DFT results

VW8Mo4 (space group R-3m), (10-11) surface, 7.6 Å film by PET-OMAD-S (machine-learned potential) → surface energy σ 3.71 J/m2
KNaTiF6 (space group P312), neutral native K interstitial (K_i), 27-atom simulation cell by DFT (LDA) → total spin moment per cell 1 Bohr magnetons, maximum local spin moment 0.298 Bohr magnetons
Hg2ZnTe3 (space group I-4m2), (100) slab, thickness t = 4.5 Å by DFT (r2SCAN) → calculated E_gap 1.66 eV
Li2PbGeCl6 (space group R3), Ge-site Sb (Sb_Ge), 1 out of 4 by DFT-PBEsol → total spin moment per cell 1 Bohr magnetons, maximum local spin moment 0.342 Bohr magnetons
SiC (space group Amm2) by DD-r2SCANH → calculated largest energy gap near the Fermi level 1.128 eV, calculated HOMO-LUMO gap 1.128 eV; vs expt.: SiC (phase not stated): band gap = 3.26 eV
CrRu2Zn (space group P4/mmm) by DFT (LDA) → calculated E_gap 0.00 eV
BaSr2CaSb2O (space group I4mm), (100) slab, thickness t = 7.4 Å by DFT (LDA) (remark: doubtful: it includes the strain energy of another functional's geometry) → surface energy σ 0.90 J/m2
Sc4Pd2AgIn (space group C2/m) by DFT (r2SCAN) → atomic volume 19.5 Å³/atom
Ge3C2 (space group Imm2) by DFT (LDA) (remark: doubtful: it includes the strain energy of another functional's geometry) → E_form 0.51 eV atom⁻¹
ordered Sn0.6Ge0.4 (space group Imm2) by DFT (r2SCAN) → calculated E_gap 0.00 eV
CrCoB (space group Fmmm), (110) slab, thickness t = 7.1 Å by DFT (r2SCAN) (remark: doubtful) → density of states within about 0.2 eV of the Fermi energy 0.641 states/eV per atom, spin polarization P close to the Fermi level 2.56 %
Cu2HgSnSe2S2 (space group Fmm2) by hybrid DFT (HSE06) → hole effective mass (harmonic mean over directions) 0.852 m0, mixing energy relative to Cu2HgSnSe4 and Cu2HgSnS4 in the I-42m structure 6.404 meV per atom
BaCuN (space group P42/mmc), neutral Cu monovacancy (V_Cu), 24-atom simulation cell by hybrid DFT (HSE06) → calculated HOMO-LUMO gap 0.000 eV
Sc3Ni4P4 (space group C2/m), neutral antisite Ni on the Sc sublattice (Ni_Sc) (6-fold site), 33-atom supercell, referenced to the pure elements by DFT-PBEsol → energy of formation 3.64 eV
PdTeI (space group P42/mmc), (001) surface, 5.6 Å film by PBEsol+DMFT → largest lasting magnetic moment of any d shell in the paramagnetic regime 0.052 Bohr magnetons, largest instantaneous d-shell magnetic moment 0.764 Bohr magnetons, m*/m_band 1.020
Ti3Pd5 (space group P4/mmm), Y substituting for Pd (next to 5 Pd and 5 Ti), 1 in 20 by SOGGA (remark: doubtful: it includes the strain energy of another functional's geometry) → substitution energy 1.56 eV
HfPdAgAl (space group F-43m), (110) slab, thickness t = 11.4 Å by r2SCAN+D3(BJ)-ATM+SOC (remark: doubtful: it includes the strain energy of another functional's geometry) → surface energy σ 1.71 J/m2
ZrMoSe4 (space group Cm) by optPBE-vdW (remark: doubtful: it includes the strain energy of another functional's geometry) → E_form -0.89 eV atom⁻¹
Cd4AsSe2I (space group I-42m) by DFT (r2SCAN) → electron effective mass m* 0.09 m0
PdPtAuZn (space group I4/mmm) by HSE03+SOC → density of states within about 0.4 eV of the Fermi energy 0.272 states/eV per atom
TaNb6 (space group I4/mmm) by HISS → density of states within about 0.4 eV of the Fermi energy 1.151 states/eV per atom
AgTlO2 (space group R-3m), (11-20) slab, thickness t = 8.6 Å by DFT (r2SCAN) → EA 5.15 eV
ordered InAs0.5Sb0.5 (space group Pmc21), (110) slab, thickness t = 7.7 Å by hybrid DFT (HSE06) → calculated E_gap 1.35 eV; vs expt.: InAs0.5Sb0.5 (alloy, zinc blende, F-43m): band gap = 0.11 eV (film, 5 K, magneto-infrared transmission)
Ti2RhC (space group R-3m), (11-20) slab, thickness t = 8.9 Å by AM05 → work function Φ 3.08 eV
K2UO4 (space group I4/mmm) by PBEsol+U → calculated largest energy gap near the Fermi level 2.841 eV, calculated HOMO-LUMO gap 2.841 eV
In7P5Sb2 (space group Cm) by MS0 → calculated HOMO-LUMO gap 0.000 eV
ScZrTaO6 (space group P42nm), neutral Sc-on-Zr antisite, 36-atom cell, from the pure elements by DFT-PBEsol → energy of formation 2.20 eV
Ge2Bi3SbTe8 (space group Pm) by optB88-vdW (remark: doubtful: it includes the strain energy of another functional's geometry) → E_form -0.17 eV atom⁻¹
IrAl5 (space group I4/mcm), neutral Ir monovacancy (V_Ir), 48-atom simulation cell, Al-rich chemical potentials by DFT (r2SCAN) → energy of formation 1.59 eV
Fr2AgInCl6 (space group Fm-3m), neutral In monovacancy (V_In), 40-atom simulation cell by DFT (LDA) (remark: doubtful: the moment doesn't fit the electron count, so bands are partly filled on this k-mesh) → total spin moment per cell 1.634 Bohr magnetons, maximum local spin moment 0.176 Bohr magnetons
Ca3ZnAl3Ge2 (space group P31m), Ge-site Cu (Cu_Ge), 1 out of 6 by DFT (LDA) → density of states within about 0.4 eV of the Fermi energy 0.347 states/eV per atom
VGa3 (space group I4/mmm), Ga-site Hg (Hg_Ga) (site 2 of 2), 1 out of 27 by HISS → density of states within about 0.4 eV of the Fermi energy 0.205 states/eV per atom